Calculated properties

When magnesium indium telluride (MgInTe2) (R-3m) is calculated with r²SCAN+rVV10, the shear elastic modulus is 28.3 GPa, the Young modulus is 71.3 GPa, the Poisson's ratio ν is 0.26, the density is 5.85 g/cm^3, the inverse volume compressibility is 49.8 GPa and the Ranganathan–Ostoja-Starzewski anisotropy index is 0.34.

We ran r²SCAN+rVV10 on Pb4Bi2Te2Se5 (R-3m) and found that its NN Bi–Te separation is 3.04 angstrom and its NN Pb–Se separation is 3.06 angstrom.

We ran r2SCAN meta-GGA on copper vanadium selenide (Cu3V4Se8) (Cm) and found that its volume is 19.6 Å³ per atom.

When Sr2NH (Fd-3m) is calculated with r2SCAN meta-GGA, the formation enthalpy is -0.76 eV per atom.

When SiCl2 (C2/c) is calculated with r²SCAN+rVV10, the volume is 28.9 Å³ per atom. As measured, it has a volume of 30.35 Å³/atom (293 K, diffraction).

When La4CNCl2 (P2/m) is calculated with r2SCAN meta-GGA, the n(La 5d) per atom summed over filled states is 1.9, the occupied La 5d band center relative to the Fermi level is -2.27 eV, the n(La 4f) per atom summed over filled states is 0.2, the occupied La 4f band center relative to the Fermi level is -2.32 eV, the n(C 2p) per atom summed over filled states is 3.0 and the occupied C 2p band center relative to the Fermi level is -1.80 eV.

When lithium chromium vanadium oxide (Li3Cr2VO6) (C2/m) is calculated with r²SCAN+U, the principal EFG component V_zz at the Cr site is -0.80 ×10²¹ V/m², the (V_xx − V_yy)/V_zz at the Cr site is 0.67, the abs(C_Q) for Cr is 2.89 MHz, the position of the highest-frequency peak in the chromium NQR spectrum is 1.55 MHz, the principal EFG component V_zz at the V site is 6.84 ×10²¹ V/m² and the (V_xx − V_yy)/V_zz at the V site is 0.94.

When niobium sulfide (NbS2) (R-3m) is calculated with r²SCAN+rVV10, the mean net atomic charge of Nb from Bader analysis is 1.83 e and the mean net atomic charge of S from Bader analysis is -0.92 e.

We ran r²SCAN+rVV10 on scandium tin telluride (ScSnTe) (P4/nmm) and found that its spectral reflectance R(λ) at 450 nm is 52 %, its spectral reflectance R(λ) at 550 nm is 46 %, its spectral reflectance R(λ) at 633 nm is 43 % and its spectral reflectance R(λ) at 650 nm is 43 %.

We ran r²SCAN+U on barium nickel ruthenium oxide (Ba3NiRu2O9) (P-3m1) and found that its maximum integrated spin magnetization within an atomic sphere is 1.73 μB.

We ran r²SCAN+U+rVV10 on potassium lithium manganese bromide (KLi2MnBr6) (P-1) and found that its electron effective mass m* is 27.00 m₀.

We ran r2SCAN meta-GGA on Rh2PtB2 (Cc) and found that its bare intraband plasma frequency ħω_p is 3.14 eV, its lowest of the three principal unscreened plasma energies is 3.00 eV, its lowest plasmon energy is 23.26 eV, its solar-weighted absorptance of an optically thick sample is 45 %, its luminous transmittance of a 10 nm thick film is 32 % and its width of the energy range where the principal components of Re ε differ in sign is 0.00 eV.

We ran r2SCAN meta-GGA on lead mercury cadmium fluoride (PbHg2CdF8) (I-4m2) and found that its m_e* in the ab plane is 1.8 m₀ and its electron mass parallel to the c-axis is 1.9 m₀.

We ran r²SCAN + SOC on potassium lead chromium fluoride (KPbCrF6) (P-31c) and found that its anisotropy constant K is -0.012 MJ/m³, its E_MCA is -0.010 meV per magnetic atom and its spin magnetization is 0.24 T.

When Rh2TaSi (I4/mmm) is calculated with r2SCAN meta-GGA, the compression modulus is 257 GPa.

We ran HSE06 hybrid DFT on potassium niobium phosphide (K6NbP4) (P63mc) and found that its theoretical spin-resolved band gap (one channel) is 2.06 eV.